[mBEEF] NbNi2 (#139): density of states within about 0.4 eV of the Fermi level = 0.545 states/eV per atom
[GGA-PBEsol] Y6Si2SbTe3 (#2), indium replacing silicon, 1 out of 6: density of states within about 0.4 eV of the Fermi level = 0.306 states/eV per atom
[mBEEF] Ti2MoC2Si (#156), germanium replacing silicon (6-fold site), 1 out of 8: density of states within about 0.4 eV of the Fermi level = 0.393 states/eV per atom
[GGA-PBEsol] Ti2Ru4Ni2Al3Si (#107): density of states within about 0.4 eV of the Fermi level = 0.374 states/eV per atom, energy of mixing from TiRu2NiAl2 and TiRu2NiSi2 in the P4mm structure = -20.42 meV/atom
[GAM] B3N2As (P3m1): density of states within about 0.4 eV of the Fermi level = 0.076 states/eV per atom
[GGA-PBEsol] TiNb2Al2 (#127), neutral vacancy on the titanium sublattice, 30 atoms/cell: density of states within about 0.4 eV of the Fermi level = 0.827 states/eV per atom
[DFT-LDA] Ti2Pt9In (#123): density of states within about 0.4 eV of the Fermi level = 0.422 states/eV per atom
[r²SCAN] ordered Ni2Ge0.5Si0.5 (#99): density of states within about 0.4 eV of the Fermi level = 0.291 states/eV per atom
[r²SCAN] Pt7Ni4 (#2): density of states within about 0.4 eV of the Fermi level = 0.944 states/eV per atom, spin polarisation near the Fermi level = -46.14 %, largest spin moment on one atom = 1.049 μB
[GGA-PBEsol] L12 FePd3, aluminum replacing iron, Al doping level: 25%: density of states within about 0.4 eV of the Fermi level = 0.890 states/eV per atom, spin polarisation near the Fermi level = -32.39 %, net spin moment of the cell = 12.69 μB, largest spin moment on one atom = 3.292 μB
[r2SCAN+D3(BJ)+SOC] Sc2Ru3In (#65), neutral antisite indium on the scandium sublattice, 24 atoms/cell: density of states within about 0.4 eV of the Fermi level = 0.918 states/eV per atom
[GGA-PBEsol] BaMoO3 (R-3m), neutral Mo vacancy (site 1 of 2), 30-atom cell: density of states within about 0.4 eV of the Fermi level = 0.371 states/eV per atom, spin polarisation near the Fermi level = 24.15 %, largest spin moment on one atom = 0.529 μB
[rev-vdW-DF2] ZrTiSnSe6 (#156), indium replacing tin, 1 out of 4: density of states within about 0.4 eV of the Fermi level = 0.334 states/eV per atom
[HISS] TiWPt2Si4 (#123): density of states within about 0.4 eV of the Fermi level = 0.340 states/eV per atom
[HSE] Ca2LaRh (#63), cobalt replacing rhodium, 1 out of 6: density of states within about 0.4 eV of the Fermi level = 0.609 states/eV per atom
[rev-vdW-DF2] Cr3N (#149), neutral antisite chromium on the nitrogen sublattice, 24 atoms/cell: density of states within about 0.4 eV of the Fermi level = 0.981 states/eV per atom
[DFT-LDA] AgCu4Bi (#216), platinum replacing silver, 1 out of 4 (remark: doubtful): density of states within about 0.4 eV of the Fermi level = 0.284 states/eV per atom
[r2SCAN+SOC] Nb5Si3 (#193): density of states within about 0.4 eV of the Fermi level = 0.650 states/eV per atom
[r2SCAN+rVV10] L21 TiCo2Al: density of states within about 0.4 eV of the Fermi level = 0.347 states/eV per atom, largest spin moment on one atom = 0.807 μB; vs experiment: ordered moment = 0.35 μB (for Co)
[HSE] C15 NbCr2 (Fd-3m), Ru substituting for Cr, 1 in 16: density of states within about 0.4 eV of the Fermi level = 0.762 states/eV per atom
[DFT-LDA] Mg3Zr (P63/mmc), neutral Zr vacancy, 24-atom cell: density of states within about 0.4 eV of the Fermi level = 0.746 states/eV per atom
[HSE] MnFeCo3PtNi2 (#10): density of states within about 0.4 eV of the Fermi level = 0.360 states/eV per atom, spin polarisation near the Fermi level = -40.38 %, largest spin moment on one atom = 4.053 μB
[GGA-PBEsol] Co4Ni2Cu (#156), ruthenium replacing cobalt (site 6 of 8), Ru doping level: 12.5%: density of states within about 0.4 eV of the Fermi level = 1.043 states/eV per atom, spin polarisation near the Fermi level = -49.72 %, largest spin moment on one atom = 1.746 μB
[GGA-PBEsol] Ir7NiSn4 (#12): density of states within about 0.4 eV of the Fermi level = 0.637 states/eV per atom